Simulation summary

When rhombohedral InSbGeS4 (space group R3m) is calculated with rVV10, the CBM effective mass is 0.36 m0.
When monoclinic Cs2PbZn2S4 (space group C2/m) is calculated with GGA-PBEsol, the theoretical direct band gap is 1.775 eV.
We ran PET-OMat-S (machine-learned potential) on cubic Cu3AsS4 (space group P-43m) (uniaxial [110] strain of -2%) and found that its cell volume per atom is 18.5 Å³ per atom. As measured, unstrained Cu3AsS4 (Pmn21) has a volume of 18.46 Å³/atom (diffraction).
We ran r2SCAN+D3(BJ) on monoclinic GaScGe2O7 (space group C2) and found that its average ε∞ is 3.624 and its mean long-wavelength refractive index is 1.904.
When BeZn2SeTe2 (space group P3m1) is calculated with r²SCAN, the cell volume per atom is 24.6 Å³ per atom.
When Au2NiIn (space group I-4m2) (on the lattice of Au2AgIn) is calculated with BLYP, the average DOS within approximately ±0.2 eV of the Fermi level is 0.499 states/eV per atom, the mean magnitude of the group velocity on the Fermi surface is 6.478 10⁵ m/s and the max. atomic spin moment ms is 0.000 Bohr magnetons.
When hexagonal Ba2Rh (space group P6_3mc) is calculated with HSE, the c33 is 11.37 GPa, the c44 is 2.55 GPa, the Voigt-Reuss-Hill Poisson ratio ν_VRH is 0.301, the longitudinal wave speed cL in a polycrystal is 1.969 km/s, the aggregate shear-wave velocity VS is 1.051 km/s and the Debye temperature ΘD from the average sound velocity is 99.09 K.
We ran PET-OMAD-S (machine-learned potential) on tetragonal Ta2CrIr (space group P4/mmm) (remark: without LO-TO splitting) and found that its highest optical phonon frequency at Γ is 277 cm⁻¹.
When monoclinic LuTaS4 (space group C2/c) is calculated with HSE, the theoretical bandgap is 1.13 eV.
We ran rev-vdW-DF2 on GaGeS (space group R-3m) and found that its ΔEf is -0.44 eV per atom.
We ran r²SCAN on rhombohedral Sr2SeTe (space group R3m) and found that its cell volume per atom is 46.3 Å³ per atom.
We ran PET-OMat-S (machine-learned potential) on tetragonal ScNbMoGa (space group P4mm) ((110) plane strained biaxially by +1%) (remark: without LO-TO splitting) and found that its highest optical phonon frequency at Γ is 246 cm⁻¹.
When rhombohedral CsRbK2ZnSb2 (space group R3m) (lattice parameters set to CsRbK2ZnAs2 values) is calculated with r2SCAN+D4, the theoretical direct band gap is 1.568 eV.
We ran DD-RSH-CAM on cubic barium yttrium oxide (space group Fd-3m) and found that its theoretical bandgap is 6.27 eV.
We ran r²SCAN on rhombohedral rubidium hexafluoridobromate(V) (space group R-3m) and found that its cell volume per atom is 16.5 Å³ per atom.
We ran GGA-PBEsol on rhombohedral In3Al2AsSb4 (space group R3m) and found that its polycrystalline shear modulus in the Voigt-Reuss-Hill approximation is 24.05 GPa, its Hill Young's modulus EH is 61.98 GPa, its c11 is 84.99 GPa, its c12 is 33.38 GPa, its c13 is 27.64 GPa and its c33 is 92.35 GPa.
When tetragonal MoMgZn2 (space group P4/mmm) is calculated with r2SCAN+SOC, the average DOS within approximately ±0.2 eV of the Fermi level is 0.472 states/eV per atom and the mean magnitude of the group velocity on the Fermi surface is 5.641 10⁵ m/s.
When monoclinic Rb4HIBr2 (space group P2/m) is calculated with HSE, the Debye temperature ΘD from the average sound velocity is 131.3 K.
We ran GGA-PBEsol on GeO2 (space group Pa-3) and found that its ΔEf is -1.59 eV per atom. Experimentally, GeO2 (hexagonal, P3121) has a formation enthalpy of -132.58 kcal/mol (298 K, fluorine bomb calorimetry).
We ran HSE on orthorhombic CsBrF2 (space group Pnnm) (external pressure of 6 GPa) and found that its theoretical direct band gap is 5.116 eV.
When rhombohedral NaICl2 (space group R-3m) is calculated with GGA-PBEsol (remark: without LO-TO splitting), the highest optical phonon frequency at Γ is 257 cm⁻¹.
When trigonal TiPt2S2Se4 (space group P3m1) ((0001) plane strained biaxially by -0.5%) is calculated with DFT-LDA, the cell volume per atom is 19.1 Å³ per atom.
We ran DFT-LDA on trigonal NiCuP2 (space group P-3m1) and found that its cell volume per atom is 12.7 Å³ per atom.
We ran GGA-PBEsol on AlAsO4 (space group P21) (on the lattice of AlPO4) (remark: without LO-TO splitting) and found that its highest optical phonon frequency at Γ is 1086 cm⁻¹.